Simulation summary

compound & symmetry & case & method & result & experimental value \\
\hline
Se2S & P2/c & - & HSE06 & theoretical Eg 1.68 eV & - \\
CuMnCrO4 & No. 91 & - & r²SCAN+U & net spin moment 0.86 Bohr magnetons per atom & - \\
CaZr4P5 & No. 166 & - & r²SCAN & atomic volume 19.5 Å³/atom & - \\
Nb5SiSb2 (101) surface & No. 140 & - & r²SCAN+rVV10 & surface energy 1.90 J/m2 & - \\
SnGeTe2 & R3m & - & HSE06, on the structure from r²SCAN+rVV10 & optical dielectric constant ε∞ calculated with HSE06 34.15 & - \\
Cu3Mo2O9 & No. 2 & - & r²SCAN+U, an upper bound & ferroelectric double-well depth 0.0 meV atom⁻¹; polarization switching barrier 0.0 meV atom⁻¹ & - \\
BiMgO3 & No. 146 & - & r²SCANh & theoretical direct gap Eg^dir 2.24 eV; crystal density 7.49 g/cm³; decomposition energy (negative if stable) 43 meV atom⁻¹ & - \\
AgGa4Al4 & No. 139 & - & revTPSS & net spin moment 0.00 Bohr magnetons per atom & - \\
RuIr3GaGe3 & No. 146 & - & r²SCAN+rVV10 & crystal density 13.74 g/cm³; decomposition energy (negative if stable) 117 meV atom⁻¹; E_coh per atom 5.83 eV per atom; DOS at the Fermi level 0.50 per eV per atom & - \\
gamma-Ni2SiO4 & - & temperature: 300 & r²SCAN+U & four-phonon scattering fraction for heat-carrying modes at 300 K from the Boltzmann transport equation with r2SCAN+U 2.7 %; MFP above which phonons contribute half of κL at 300 K from the Boltzmann transport equation with r²SCAN+U 122.9 nm & - \\
DyCuIn & No. 189 & - & r²SCAN & modulus of rigidity (G) 48 GPa; tensile modulus 121 GPa & - \\
Cs3KSnO4 & No. 2 & - & r²SCAN & crystal density 4.53 g/cm³; decomposition energy (negative if stable) 49 meV atom⁻¹; E_coh per atom 3.54 eV per atom & - \\
In2Mo6Se7 & No. 146 & - & r²SCAN & net spin moment 0.00 Bohr magnetons per atom & - \\
Na2CuSb & No. 63 & temperature: 300 & r²SCAN+rVV10 & maximum directional lattice thermal conductivity at 300 K from the Boltzmann transport equation with r2SCAN 1.84 W/(m·K); directionally averaged lattice thermal conductivity κl at 300 K for a monoisotopic composition (Peierls–Boltzmann equation, r2SCAN) 1.53 W/(m·K); Γ_4ph/Γ_total of heat-carrying phonons at 300 K (r2SCAN, BTE) 14.4 %; cutoff MFP giving half of the total lattice thermal conductivity at 300 K by the BTE with the r2SCAN meta-GGA 19.3 nm; r2SCAN-BTE κl ∥ a at 300 K 1.39 W/(m·K); κ_lat,b (300 K, BTE, r2SCAN) 1.35 W/(m·K) & - \\
AlMoO3 & No. 8 & - & HSE06 & theoretical direct gap Eg^dir 2.90 eV; theoretical band gap including spin-orbit coupling 2.87 eV; crystal density 5.52 g/cm³; decomposition energy (negative if stable) 70 meV atom⁻¹ & - \\
Cr4CN3 & No. 187 & - & r²SCAN & bulk modulus B0 321 GPa & - \\
In3Ga3TeSe5Cl6 & No. 1 & - & r²SCAN with the gap of HSE06, with independent particles & thin-film extinction coefficient (k) at λ = 193 nm 1.19; 193 nm refractive index (RI) of the film 2.25 & - \\
Ti4TaN5 & No. 12 & - & r²SCAN & crystal density 7.54 g/cm³; decomposition energy (negative if stable) 52 meV atom⁻¹; E_coh per atom 6.84 eV per atom; DOS at the Fermi level 0.43 per eV per atom & - \\
CdV2O6 & No. 64 & - & r²SCAN+D4 & atomic volume 13.8 Å³/atom & CdV2O6 (C2/m): volume 12.01 Å³/atom (diffraction) \\
CsDyCdTe3 & No. 63 & - & r²SCAN+rVV10 & formation energy -1.30 eV per atom & - \\
Pb2GeTa4O13 & No. 4 & - & r²SCAN & net spin moment 0.00 Bohr magnetons per atom & - \\
MnNiAs & No. 189 & - & r²SCAN & modulus of rigidity (G) 52 GPa; tensile modulus 136 GPa & - \\
Na2CoF4 & No. 55 & - & r²SCAN & modulus of rigidity (G) 29 GPa; tensile modulus 76 GPa & - \\
YIn11N12 & Cmc21 & - & HSE06 & HSE06 minimum same-k energy spacing from the lowest conduction band to the next near the conduction band minimum (up to 5 eV) 2.62 eV & - \\